Calculated properties

Within r²SCAN, the neutral point defect V(Zr) (site 1 of 2) in Hf2Zr3N5 in C2/m (30-atom simulation cell, with respect to the elemental phases) is found to have a ΔEf of 2.02 eV.
A neutral Ga interstitial in beta-Ga2Se3 in Cc (30-atom cell, Se-rich) was studied in PBEsol, where its ΔEf equals 3.24 eV.
Within PBE+D3, a sheet of dibismuth tritelluride (Bi2Te3) in R-3m (3L) is found to have a valence band maximum below the vacuum level of 4.80 eV. Experimentally, Bi2Te3 (R-3m) has an ionisation energy of 5.3 eV (photoemission threshold).
Within PBE, AlCu in R-3m is found to have a length of lattice vector a of 2.782 angstrom, a c of 12.36 angstrom, a ρ_calc of 5.442 g/cm3, a nearest-neighbor distance averaged over all atoms of 2.613 angstrom and a minimum atomic pair distance r_min of 2.613 angstrom. In the lab, AlCu (body-centered orthorhombic) shows a density of 5.13 g/cm³.
Within PBEsol, the (100) facet of hafnium titanate (HfTiO4) in C2/m (d_slab = 15.0 Å) is found to have a valence band maximum below the vacuum level of 6.04 eV.
Within HSE06@PBE, In2Al3GaN6 in Cm is found to have a calculated electronic band gap of 2.67 eV.
Within r²SCAN, the Sn4Ge3 (001) surface in C2/m (d_slab = 6.1 Å) is found to have an electronic density of states near the Fermi level (within about 0.2 eV) of 0.334 states/eV per atom.
The (101) surface of RuCuAl4 in P4/mmm (13.4 Å film) was studied in PBEsol, where its nearest-neighbor distance averaged over all atoms equals 2.450 angstrom, its film thickness (nucleus to nucleus) equals 11.03 angstrom and its minimum atomic pair distance r_min equals 2.400 angstrom.
zirconium(III) nitride (ZrN) in P63/mmc was studied in r²SCAN (remark: doubtful), where its average band velocity magnitude at EF equals 4.638 10⁵ m/s.
Within LDA, a sheet of W2Se3Te in Pmn21 (thickness 1 layer) is found to have a directionally averaged hole effective mass (harmonic mean) of 0.410 m_0.
Within PBE, Y2PN in P4/mmm is found to have a B0 of 105 GPa.
Within SevenNet-0 (machine-learned potential), the point defect Zn(In) in AlIn in R-3m (substituted fraction x = 1/16) is found to have a ΔE_sub of -0.19 eV.
TiPdGe in P31m was studied in PBEsol, where its electronic density of states near the Fermi level (within about 0.4 eV) equals 0.625 states/eV per atom.
Within PBEsol, caesium cadmium triiodide (CsCdI3) in Pm-3m is found to have a highest Γ-point phonon frequency of the simulation cell of 132.1 1/cm.
Within rev-vdW-DF2, a sheet of iron(III) oxychloride (FeOCl) in Pmmn (thickness 1 layer) is found to have a work function of 6.58 eV.
Ag2As2S3Se3 in Cm was studied in r²SCAN, where its electronic density of states near the Fermi level (within about 0.4 eV) equals 0.263 states/eV per atom.
Within PBEsol, the point defect Zr(Ti) in TiWCN in P3m1 (Zr doping level: 11.1%) is found to have an electronic density of states near the Fermi level (within about 0.4 eV) of 0.437 states/eV per atom, an electron spin polarization in an energy window around EF of -3.64 % and a maximum spin magnetic moment on a single atom of 0.302 Bohr magnetons.
Within HSE06@PBE, a (100) film of barium hydride chloride (BaHCl) (~9 Å thick) is found to have a calculated electronic band gap of 4.63 eV.
Within PBE, the V2B3 (001) surface in Cmcm (d_slab = 7.5 Å) is found to have a work function of 4.70 eV.
Within HSE06@PBE, the neutral point defect V(Te) (site 1 of 3) in WMoSeTe3 in P3m1 (periodic cell with 24 atoms) is found to have a calculated ε(lowest unoccupied) − ε(highest occupied) of 0.635 eV.
Within r2SCAN+D3(BJ), Ti2SSe3 in P3m1 is found to have an electronic density of states near the Fermi level (within about 0.4 eV) of 0.212 states/eV per atom.
Within HSE06, the Na3In2CoO6 (010) surface in C2/m (d_slab = 4.7 Å) is found to have an electron affinity (EA) of 2.86 eV.
Within PBEsol, the neutral point defect Th(Y) in YTh3 in Pm-3m (Th-rich environment, 32 atoms per supercell) is found to have a ΔEf of -0.01 eV.
The (11-20) surface of Sr2PH in P3m1 (4.4 Å film) was studied in HSE06, where its electron affinity (EA) equals 1.48 eV.
The (010) surface of MnNiP in Pnma (5.2 Å film) was studied in PBE, where its total magnetic moment per atom equals 1.10 μB per atom.
the Mn3Sn (0001) surface in P63/mmc (d_slab = 4.3 Å) was studied in SevenNet-l3i5 (machine-learned potential), where its surface energy γ equals 1.09 J/m^2.
Within PBEsol, TlAlSSe in R3m is found to have a length of lattice vector a of 3.653 angstrom and a c of 22.60 angstrom.
Within PBE, the Nb2Se3 (010) surface in P21/m (d_slab = 6.9 Å) is found to have a nearest-neighbor distance averaged over all atoms of 2.497 angstrom, a film thickness (nucleus to nucleus) of 6.224 angstrom and a minimum atomic pair distance r_min of 2.416 angstrom.
The (100) facet of sodium iron arsenide (NaFeAs) in P4/nmm (d_slab = 9.7 Å) was studied in WC (remark: doubtful), where its work function equals 3.07 eV. In experiments on NaFeAs (P4/nmm), the work function is 2.45 eV (on the (001) face, by laser photoemission, on a cleaved crystal).
Pd4Te3SeS4 in P1 was studied in PBE, where its calculated electronic band gap equals 0.00 eV.
Within r²SCAN, a sheet of Sn2Se3S is found to have a valence band maximum below the vacuum level of 6.47 eV.
CuAg5GaSn in Amm2 was studied in PET-OMat-S (machine-learned potential), where its G_VRH equals 14.10 GPa, its E_Hill equals 39.83 GPa, its highest Γ-point phonon frequency of the simulation cell equals 158.6 1/cm, its enthalpy of mixing ΔH_mix from the P-6m2 end members Cu6GaSn and Ag6GaSn equals 36.60 meV atom⁻¹, its ν (Hill average) equals 0.412 and its polycrystalline longitudinal elastic wave velocity vl equals 3.196 km/s.